Computed values

formula, symmetry, system, functional, remark, result, experiment
rhombohedral BaTiO3, R3m, +3% uniaxial strain along [0001], SevenNet-0 (machine-learned potential), -, "strain energy Es 6.139 meV atom⁻¹; uniaxial stress (+ tensile, − compressive) 4.670 GPa", -
alpha-Li₃AlH₆, -, -, PBE, doubtful, effective mass of electrons 0.67 m_0, -
Ta₃V₃N₄, "P4mm, No. 99", -, PBE, -, E_form -0.9 eV atom⁻¹, -
Mo₂Te₃S, -, "2D form, biaxial in-plane strain ε = +1.2%", Stillinger-Weber (force field), without LO-TO splitting, top zone-centre optical mode 456 cm-1, -
ScInN₂, "R3̄m, No. 166", -, PBE, -, hole eff. mass (directional harmonic avg.) 0.419 m_0, -
B2NP, P-3m1, -, rev-vdW-DF2, -, cell length a 2.646 Å; unit-cell edge length c 5.174 Å; density 3.526 g/cm3; average distance from each atom to its closest neighbor 1.931 Å, -
RhCu, P-6m2, -, r²SCAN, -, net magnetic moment μ 0.2 μB/atom, -
1T-PtSe₂, -, (0001) plane strained biaxially by +2.4%, r2SCAN+rVV10, doubtful: it relaxed to a cell whose proportions differ from the given one's by over 8%, calculated energy band gap 0.0 eV, "PtSe2 (1T, P-3m1): band gap 0.62 eV (film, bilayer, scanning tunneling spectroscopy)"
MgIr6Ga6, P6/mmm, at 4 GPa, MACE-MPA-0 (machine-learned potential), -, mean atomic volume 16 Å³ per atom, -
SnGeSi, "Imm2, No. 44", +1% [100] uniaxial strain, PET-OMAD-S (machine-learned potential), -, mean atomic volume 25 Å³ per atom, -
BiSbS3, -, "sheet, +1.5% biaxial strain in its plane", SCAN, -, effective mass of electrons 0.16 m_0, -
TaMoS₂Se₂, -, "2D form, biaxial in-plane strain ε = +1%", PBE, -, average DOS within approximately ±0.2 eV of the Fermi level 0.386 states/eV per atom; strain energy Es 2.606 meV atom⁻¹; avg. in-plane σ2D (tension > 0) 1.331 N/m, -
BN, "P6₃/mmc, No. 194", starting prototype: NiAs, PET-OMat-S (machine-learned potential), doubtful: it includes the strain energy of another functional's geometry, total energy with respect to the P6̄m2 structure 1858 meV atom⁻¹, -
InGa₃O₆, "R3, No. 146", (0001) plane strained biaxially by -1.2%, PET-OMat-S (machine-learned potential), -, strain energy Es 3.859 meV atom⁻¹; ⟨σ∥⟩ (tension positive) -4.810 GPa, -
zincblende SiSn, -, -, r²SCAN, -, mean atomic volume 27 Å³ per atom, -
RbMnH₃, "Pm3̄m, No. 221", -, r²SCAN, -, E_form -0.1 eV atom⁻¹, -
Cu₂ZnSnO₄, "P3̄m1, No. 164", (0001) plane strained biaxially by -1.6%, PBE, -, calculated energy band gap 0.0 eV, -
W₂SeTe₃, "P3m1, No. 156", +2.4% [112̄0] uniaxial strain, LDA, -, "strain energy Es 5.982 meV atom⁻¹; uniaxial stress (+ tensile, − compressive) 3.410 GPa", -
SnHfO₄, "P4̄2₁m, No. 113", -1.5% [110] uniaxial strain, PBEsol, -, effective mass of electrons 0.40 m_0, -
TaNbO5, P21/m, +3.38% shear strain between [010] and [100], PBE, -, average distance from each atom to its closest neighbor 1.881 Å; shortest Ta nearest-neighbour distance 1.843 Å; maximum first-shell bond length around tantalum 2.218 Å, -
pilsenite (Bi₄Te₃), "R3̄m, No. 166", "under biaxial strain of +3% in the (0001) plane, other dimensions fixed", PBE, -, strain energy Es 15.43 meV atom⁻¹; ⟨σ∥⟩ (tension positive) 2.152 GPa, -
maldonite (Au₂Bi), -, -, PBE, -, mean atomic volume 22 Å³ per atom, volume 20.87 Å³/atom (diffraction)
Cu₃N, "Pm3̄m, No. 221", -2.4% [001] uniaxial strain, PBEsol, -, "strain energy Es 7.585 meV atom⁻¹; uniaxial stress (+ tensile, − compressive) -6.974 GPa", -
ScNbO4, P-4m2, -, HSE06, -, calculated energy band gap 3.3 eV, "ScNbO4 (P2/c): optical gap 4.8 eV (from a fit with excitons, not a Tauc plot, at room temperature, by diffuse reflectance, on a powder)"
SiP₂O₇, "P6₃/m, No. 176", -, SevenNet-0 (machine-learned potential), -, lowest Γ-point phonon frequency excluding acoustic modes (imaginary reported as negative) 89.23 cm-1, -
Zn₂CdSe₃, "Cmc2₁, No. 36", -, PBE, -, mean atomic volume 26 Å³ per atom, -
NbTa3Si4, Pmm2, -, LDA, -, mean atomic volume 15 Å³ per atom, -
MnFe₂Co, "Immm, No. 71", -, PW91, -, net magnetic moment μ 1.9 μB/atom, -
Y₄Sb₂Te₃, "P4̄3m, No. 215", lattice fixed to that of Y₄As₂Te₃, PBE, -, calculated energy band gap 0.0 eV, -
W₆IrPt, "P4/mmm, No. 123", -, MACE-MPA-0 (machine-learned potential), -, elastic stiffness c44 81.44 GPa; Poisson's ratio (Voigt–Reuss–Hill average) 0.391; polycrystalline P-wave velocity 4.353 km s⁻¹; vt (polycrystal) 1.843 km s⁻¹; Debye temperature ΘD from the average sound velocity 248.2 K, -
FeCo₂Ni, "P4/mmm, No. 123", (100) plane strained biaxially by +1%, PET-OMat-S (machine-learned potential), -, mean atomic volume 11 Å³ per atom, -
Ta₃VO₁₀, "Pm, No. 6", -, LDA+U, -, effective mass of electrons 1.98 m_0, -